Calculated properties

Task: estimate the DFT-PBEsol result for β-gallium nitride.
Answer: volume 11.4 Å³ per atom
When GaN (P63mc) is measured, the volume is 11.52 Å³/atom (diffraction).

Task: estimate the DFT-PBEsol result for L10 TiGa [P4/mmm] (on the lattice of TiAl).
Answer: net moment 0.00 μB per atom

Q: What does DFT-PBEsol give for orthorhombic HfScCo4Si4 [Cmmm, No. 65]?
A: The density of states within about 0.4 eV of the Fermi level is 0.558 states/eV per atom, the shear modulus (Hill average) is 105.5 GPa, the Young's modulus (Hill average) is 267.0 GPa, the highest zone-centre vibration of the computed cell is 516.3 cm⁻¹, the energy of mixing from ScCo2Si2 and HfCo2Si2 in the I4/mmm structure is 0.400 meV/atom and the Poisson's ratio (Hill average) is 0.265.

Q: What does DFT-PBEsol give for hexagonal nickel monoaluminide [P-6m2, No. 187] (cell parameters taken from TiAl)?
A: The net moment is 0.00 μB per atom.

Q: What does DFT-PBEsol give for cubic boron nitride [F-43m, No. 216] (uniaxially strained by +1.2% along [001])?
A: The bulk modulus is 375 GPa.
Experimentally, unstrained BN (cubic, F-43m) has a bulk modulus of 369 GPa.

Task: estimate the DFT-r2SCAN result for cubic KNa3H4 [Pm-3m, No. 221].
Answer: energy of mixing from NaH and KH in the Fm-3m structure 51.33 meV/atom

Q: What does DFT-PBEsol give for luzonite-type AlGa3As4?
A: The theoretical band gap is 0.75 eV.
In the lab, Ga0.75Al0.25As (alloy, F-43m) shows a band gap of 1.81 eV (film, 300 K, direct, reflectivity).

Q: What does DFT-PBEsol give for half-Heusler MgNiSb [F-43m, No. 216]?
A: The elastic constant C44 is 48.80 GPa, the Poisson's ratio (Hill average) is 0.275, the longitudinal speed of sound in a polycrystal is 5.041 km/s, the transverse speed of sound in a polycrystal is 2.807 km/s and the elastic Debye temperature is 354.4 K.

Q: What does PET-OMAD-S (machine-learned potential) give for tetragonal niobium phosphide [I41md, No. 109] (P = 6 GPa)?
A: The shear modulus (Hill average) is 100.8 GPa, the Young's modulus (Hill average) is 259.5 GPa, the elastic constant C11 is 325.2 GPa, the elastic constant C12 is 179.6 GPa, the elastic constant C13 is 143.2 GPa and the elastic constant C33 is 266.4 GPa.
Experimentally, NbP (tetragonal non-centrosymmetric, I41md) at ambient pressure has a C11 of 350 GPa (single crystal, 77 K, ultrasound pulse-echo). Experimentally, NbP (tetragonal, I41md) at ambient pressure has a C33 of 280 GPa (1.8 K, ultrasound pulse-echo with density).

Task: estimate the DFT-PBEsol result for LaIn3 [Pm-3m] (remark: doubtful).
Answer: mean Fermi velocity 5.827 10⁵ m/s

Q: What does HSE06@PBE give for cooperite (platinum(II) sulfide) (P = 2.5 GPa)?
A: The theoretical band gap is 1.56 eV.
Experimentally, PtS (P42/mmc) at ambient pressure has an optical gap of 0.8 eV (298 K).

Q: What does PBEsol on HSE06 bands+SOC give for zinc-blende boron phosphide (ε_biax = -0.75% in the (110) plane)?
A: The electron mobility at 300 K (mean over directions) is 1370 cm²/(V s), the electron mobility at 300 K (in the strained plane, on average) is 985.1 cm²/(V s), the electron mobility at 300 K (normal to the strained plane) is 2139 cm²/(V s), the hole mobility at 300 K (mean over directions) is 1363 cm²/(V s), the hole mobility at 300 K (in the strained plane, on average) is 1677 cm²/(V s) and the hole mobility at 300 K (normal to the strained plane) is 735.0 cm²/(V s).
When unstrained BP (zincblende, F-43m) is measured, the electron mobility is 120 cm²/(V s) (300 K, drift mobility) and the hole mobility is 500 cm²/(V s) (300 K, heavy holes).

Task: estimate the DFT (LDA) result for tetragonal TaHfC2 [P4/mmm, No. 123].
Answer: density of states within about 0.2 eV of the Fermi level 0.267 states/eV per atom, mean Fermi velocity 7.871 10⁵ m/s, shear modulus (Hill average) 230.1 GPa, Young's modulus (Hill average) 554.8 GPa, elastic constant C11 600.1 GPa and elastic constant C12 215.3 GPa
Measurements on TaHfC2 (alloy, Fm-3m) find a Young's modulus of 559.3 GPa.

Task: estimate the DFT-r2SCAN result for cubic Li2AuSn [F-43m, No. 216].
Answer: density of states within about 0.2 eV of the Fermi level 0.244 states/eV per atom and mean Fermi velocity 10.94 10⁵ m/s

Task: estimate the DFT-r2SCAN result for hexagonal W2BSi [P-6m2, No. 187].
Answer: elastic constant C13 198.7 GPa, elastic constant C33 501.5 GPa, elastic constant C44 204.0 GPa, Drude plasma energy (mean over directions) 4.686 eV, Drude plasma energy (in the basal plane) 4.149 eV and Drude plasma energy (along c) 5.606 eV

Task: estimate the DFT-PBEsol result for auricupride (AuCu3) (P = 4 GPa).
Answer: volume 12.5 Å³ per atom
Experimentally, AuCu3 (Pm-3m) at ambient pressure has a volume of 13.08 Å³/atom (diffraction).

Q: What does vdW-DF-cx give for cubic HfPtSi [F-43m, No. 216] (ε_biax = +0.75% in the (111) plane)?
A: The volume is 18.8 Å³ per atom.
As measured, unstrained HfPtSi (Pnma) has a volume of 15.91 Å³/atom (diffraction).

Q: What does DFT-PBEsol give for tetragonal Ti2VCN2 [I4mm, No. 107]?
A: The energy of formation is -1.37 eV per atom.

Q: What does DFT-PBEsol give for rhombohedral AlBN2 [R3m, No. 160] (uniaxially strained by -1% along [0001]) (remark: doubtful)?
A: The lattice thermal conductivity along the c axis at 300 K is 39.45 W/(m K).

Task: estimate the HSE06@PBE result for CuAu-ordered GaAlN2 [P-4m2, No. 115] (ε_biax = -1% in the (001) plane).
Answer: theoretical band gap 4.22 eV

Task: estimate the DFT-r2SCAN result for Ti [P6/mmm] (at 12 GPa) (remark: without LO-TO splitting).
Answer: top optical phonon 256 cm⁻¹

Q: What does DFT (LDA) give for zinc telluride (ε_biax = +1% in the (001) plane)?
A: The hole mass (harmonic mean over directions) is 0.176 m_e, the energy relative to the unstrained cell is 1.184 meV/atom and the mean in-plane stress, positive in tension is 0.699 GPa.
In experiments on unstrained ZnTe (F-43m), the hole mass is 0.6 m_e (300 K).

Q: What does PET-OMAD-S (machine-learned potential) give for MoTi2N3 [I4/mmm]?
A: The volume is 9.5 Å³ per atom.

Task: estimate the RPBE+D3+SOC result for rock-salt magnesium selenide (uniaxially strained by +3% along [110]).
Answer: theoretical band gap 1.53 eV
Experiment gives unstrained MgSe (zinc blende, F-43m) a band gap of 4.05 eV (300 K).